Within r²SCAN, Ti6Cr7 in R-3m is found to have a density of 6.01 g/cc, a ΔE vs. competing phases of 137 meV per atom, a cohesive energy (E_coh) of 3.90 eV/atom and a Fermi-level density of states of 0.83 per eV per atom.

Within r²SCAN, Nd5Se2S2 in R-3m (remark: 4f levels left out) is found to have a theoretical band gap of 0.0 eV.

As measured, MgS (Fm-3m) has a volume of 17.61 Å³/atom (diffraction). Within r2SCAN+rVV10, wurtzite MgS is found to have a volume per atom of 22 Å3/atom.

TaCoSi in Pnma was studied in r2SCAN, from the Fermi surface, where its mean plasma energy ħω_p equals 1.48 eV.

Within r2SCAN+rVV10, Hf3Al in P63/mmc is found to have a modulus of rigidity of 62 GPa and a Young's modulus (Y) of 158 GPa.

SrMgCu10 in Pmmm was studied in r²SCAN, where its modulus of rigidity equals 43 GPa and its Young's modulus (Y) equals 114 GPa.

In11Mo12SbO48 in C2/m was studied in r2SCAN+U, where its formation energy equals -1.9 eV/atom.

Within r2SCAN+rVV10, Ag2ZnSiTeSe3 in Cm is found to have a volume per atom of 25 Å3/atom.

Within DD-RSH-CAM, as a correction to r2SCAN, the MgAl2SiN4 (110) surface in I-42m (remark: from the mean of two faces 0.8 eV apart) is found to have an electron affinity χ calculated with DD-RSH-CAM of 1.73 eV and an IP (DD-RSH-CAM, most stable surface) of 7.22 eV.

As measured, CaAl2O4 (P21/c) has a volume of 12.76 Å³/atom (diffraction) and a formation enthalpy of -556.18 kcal/mol (298 K). CaAl2O4 in P21/m (compare: mixture) was studied in PBEsol, where its GGA-PBEsol atomic volume equals 10.32 Å3/atom and its PBEsol formation enthalpy ΔHf at 0 K equals -3.123 eV/atom.

Within r²SCAN, Rh3BSb in P63/m is found to have a density of 10.22 g/cc, a ΔE vs. competing phases of 11 meV per atom, a cohesive energy (E_coh) of 5.41 eV/atom and a Fermi-level density of states of 0.49 per eV per atom.

Within r2SCAN+rVV10, AgZn2O(BO3) in P21/c is found to have a volume per atom of 14 Å3/atom.